Calculated properties

| Crystal | Space group | Case | Theory | Remark | Result | measured |
|---|---|---|---|---|---|---|
| the reaction CH3CH2CH2CH2* → CH3CH2CHCH2* + H* on Rh(111) | - | - | harmonic transition-state theory on rev-vdW-DF2 | this method missed its lab check on barriers | log₁₀ of the forward rate constant kf (s⁻¹) at 200 °C 10.9; log₁₀ of the forward rate constant kf (s⁻¹) at 300 °C 11.3; log₁₀ of the forward rate constant kf (s⁻¹) at 400 °C 11.6; log10(k_rev/s⁻¹) at 300 °C, per site at unit coverages 7.0 | - |
| ruthenium | P6_3/mmc, #194 | alternating A- and B-type close-packed steps on the (0001) surface, non-reconstructed (01-19) vicinal with single-height steps separating terraces of width 10.5 Å, per-step average over the alternating pair | DFT-PBEsol | - | reduction in step energy per period due to relaxation 113 meV; total coordination deficit per step period relative to the terraces (r_cut = 3.15 Å) 2; periodicity L along the step direction 2.69 Å; step height 2.12 Å | - |
| silicon carbide | P6_3mc, #186 | substitutional B on the C site at the (6,2) double Shockley stacking fault on the (0001) plane, polytype 4H, Zhdanov numbers along the outward normal of the Si face, net charge -1 | r2SCAN (VASP) | not checked against measurements; uncertain by about 0.01 eV from the potential step across the fault | energy change on moving the guest from a bulk cubic site on its lower-energy side of the polar fault to the site nearest the fault plane (negative if bound) 0.169 eV; energy change on moving the guest from a bulk cubic site on its lower-energy side of the polar fault to the lowest-energy site near the fault (negative if bound) 0.105 eV | - |
| PdHf2Sb3 | P-4m2, #115 | r2SCAN-relaxed structure | PBEsol + Boltzmann transport with a constant mean free path | not checked against measurements | orbital magnetoresistance with the field perpendicular to the current (three-axis average, field × mean free path = 100 T nm) 2.6 %; orbital magnetoresistance with the field perpendicular to the current (three-axis average, field × mean free path = 1000 T nm) 67 %; relative resistivity change from orbital motion in a longitudinal magnetic field, averaged over three axes at Bℓ = 100 T nm 1.1 %; relative resistivity change from orbital motion in a longitudinal magnetic field, averaged over three axes at Bℓ = 1000 T nm 12 % | - |
| the gas-phase dissociation TeF6 → TeF5 + F | - | - | PBE0-D3(BJ)//ωB97X-D3(BJ) | not checked against measurements | bond cleavage energy at 0 K 4.02 eV | - |
| HfO2 with the monoclinic P21/c structure and 6.25% cationic substitution by Si | - | in-plane cell vectors of the polar phase's (111) plane scaled by +3% biaxial strain, own orientation of lowest energy, one special quasi-random Hf30Si2O64 cell | r2SCAN+rVV10 | - | mean Born charge of silicon 4.23 e; mean Born charge of hafnium 5.13 e; mean Born charge of oxygen -2.54 e | - |
| amorphous form of In2O3 | - | O atom (bonded to 3 In at 2.04 to 2.07 Å), undefected host, quenched structure no. 3 | r2SCAN with semicore states | such values missed their lab check; a learned potential made the glass | ¹⁷O QCC (C_Q) 4.51 MHz | - |
| amorphous form of InGaZnO4 | - | Ga atom (bonded to 4 O at 1.83 to 1.89 Å), undefected host, quenched structure no. 5 | LAK on r2SCAN geometries | such values missed their lab check; a learned potential made the glass; the sign means little, as η is near 1 | C_Q(⁷¹Ga) -15.1 MHz | - |
| GaN (space group P6_3mc) doped with 6.1×10²⁰ cm⁻³ of Ge replacing 1.39% of the Ga atoms | - | neutral dopants in a periodic supercell, undoped r2SCAN lattice parameters, without SOC | DFT-r2SCAN | the same calculation in HSE06 missed its lab check | calculated doped-minus-undoped band gap difference using the host-like band edges -0.032 eV | - |
| oxygen vacancy in amorphous indium–gallium–zinc oxide (In:Ga:Zn atomic ratio 2:1:3) | - | 162-atom supercell, sample 2 | HSE06 (relaxed in HSE06) + transition-state theory with r2SCAN prefactors | a learned potential made the glass; not checked against measurements; the highest saddle's energy is only estimated; corrected for the glass's own relaxation | log D (base 10, D in cm²/s) for the +2 charge state at 100 °C -12.0; log D (base 10, D in cm²/s) for the +2 charge state at 200 °C -9.6; log D (base 10, D in cm²/s) for the +2 charge state at 300 °C -8.0; log D (base 10, D in cm²/s) for the +2 charge state at 400 °C -6.9 | - |
| Cl-transfer step from adsorbed Al(CH3)2Cl to the Ni(111) surface, Al(CH3)2Cl* → Al(CH3)2* + Cl* | - | - | rev-vdW-DF2 | this method missed its lab check; the path may not begin at the reactant's pose; it probably has a faster way to split | TS energy vs. gas-phase reactant -1.51 eV | - |
| aqueous cleavage of the Si-O bond of Si(CH2SiH3)(OH)2-OSiH3 (a cluster model of a low-k film or a silane's monolayer) by water | - | neat H₂O, associative path, 3 added explicit H₂O | r2SCAN-D4/SMD//B3LYP-D4 | this method missed its lab check; the change with temperature is unreliable | log₁₀(k_TST/s⁻¹) per bond (pure H₂O, 80 °C) -1.7; log₁₀(k_TST/s⁻¹) per bond (pure H₂O, 160 °C) -0.9 | - |
| L12 Rh3Ta | - | - | RPBE | - | a 3.9141 Å | a = 3.86 Å |
| planar layered-hexagonal ZnO, constrained flat | - | εxx = εyy = -1% referred to the wurtzite phase's (0001) plane | DFT-PBEsol | not checked against measurements | film energy relative to the wurtzite-type film 302.7 meV per formula unit | - |
| alpha-quartz SiO2 | P3221 | Re on Si's site | r2SCAN with HSE06 band edges | such peaks were too low in GaN | emission peak energy for radiative electron capture in charge state +1 2.57 eV | - |
| pseudomorphic Al on Pt(110) | - | - | DFT-PBEsol | the same calculation in r2SCAN+rVV10 missed its lab check on wetting | layer 3 addition energy per atom, relative to the equilibrium bulk metal -0.27 eV | - |